At the r²SCAN+rVV10 level, Sc₄GeTe₄ (P2₁/m) shows a volume per atom of 27 Å^3/atom.
At the r²SCAN level, Al₄Mn₃Si₃ (P4/nmm) shows a volume per atom of 12 Å^3/atom.
According to r²SCAN, Th₂O₂S (I4/mmm) has a volume per atom of 19 Å^3/atom.
Measurements on Sr(NO3)2 (Pa-3) find a volume of 13.23 Å³/atom (diffraction). According to r²SCAN+rVV10, Sr(NO3)2 (Pa-3) has a volume per atom of 13 Å^3/atom.
In experiments on NbKO3 (P4mm), the volume is 12.98 Å³/atom (diffraction). At the HSEsol level, rhombohedral perovskite NbKO₃ shows a volume per atom of 13 Å^3/atom.
At the r²SCAN level, InCo₂ReZr₄Sc₈Si₂ (Immm) shows a volume per atom of 21 Å^3/atom.
According to r²SCAN, Al₅Cu₂Mn₉ (R3̄m) has a volume per atom of 14 Å^3/atom.
At the r²SCAN+U+rVV10 level, Cu2AlSi4O11(OH) (P1) shows a volume per atom of 11 Å^3/atom.
At the r²SCAN level, SnPaGe (Cmcm) shows a volume per atom of 24 Å^3/atom.
At the r²SCAN level, HfWC2 (R3m) shows a volume per atom of 11 Å^3/atom.
According to r²SCAN, Fe₄As₅Se₃ (P1) has a volume per atom of 16 Å^3/atom.
At the r²SCAN+rVV10 level, In₁₂Sr₈BaSe₁₅ (P31m) shows a volume per atom of 30 Å^3/atom.
At the PBEsol level, NiYSi (I4₁md) shows a volume per atom of 18 Å^3/atom.
At the r²SCAN level, Ba7GdZr2Ti6O23N (Cm) shows a volume per atom of 13 Å^3/atom.
At the r²SCAN+U level, Mo₂FeKO₈ (P3̄m1) shows a volume per atom of 17 Å^3/atom.
At the r²SCAN level, NiRh2 (P63/mmc) shows a volume per atom of 13 Å^3/atom.
According to r²SCAN, OsK₂O₄ (I4/mmm) has a volume per atom of 14 Å^3/atom.
According to r²SCAN, Pt₃SrBa₃Si₂₀ (Pm3̄n) has a volume per atom of 20 Å^3/atom.
According to r²SCAN, LaSI (Pbca) has a volume per atom of 32 Å^3/atom.
As measured, NbAu2 (P6/mmm) has a volume of 16.89 Å³/atom (diffraction). According to BEEF-vdW, NbAu2 (P6/mmm) has a volume per atom of 18 Å^3/atom.
According to r²SCAN, SnZnBa₆O₂ (Amm2) has a volume per atom of 33 Å^3/atom.
When V2O5 (Pmmn) is measured, the volume is 12.91 Å³/atom (diffraction). At the r²SCAN level, V₂O₅ (P4̄m2) shows a volume per atom of 13 Å^3/atom.
At the r²SCAN+rVV10 level, SrHo2Te4 (Pnma) shows a volume per atom of 34 Å^3/atom.
According to r²SCAN, Sc₇Ge₂S₆ (Fm3̄m) has a volume per atom of 20 Å^3/atom.
According to r²SCAN, Zn3AlAsS3 (Pmn21) has a volume per atom of 20 Å^3/atom.
At the HSE06 level, V₄CuCa₇O₁₂ (P3m1) shows a volume per atom of 12 Å^3/atom.
At the r²SCAN level, Ti2ZnN (C2/m) shows a volume per atom of 13 Å^3/atom.
Experiment gives LaTaO4 (Cmc21) a volume of 13.70 Å³/atom (diffraction). According to HSE06, LaTaO4 (C2/c) has a volume per atom of 14 Å^3/atom.
At the r²SCAN level, CoGa3Si2O10 (P21212) shows a volume per atom of 11 Å^3/atom.
At the r²SCAN+U level, MnCoO₂ (R3̄m) shows a volume per atom of 10 Å^3/atom.
At the r²SCAN level, K3La2V3O12 (C2/c) shows a volume per atom of 16 Å^3/atom.
According to r²SCAN+U, orthorhombic Mo₃Sc₂O₁₂ has a volume per atom of 18 Å^3/atom.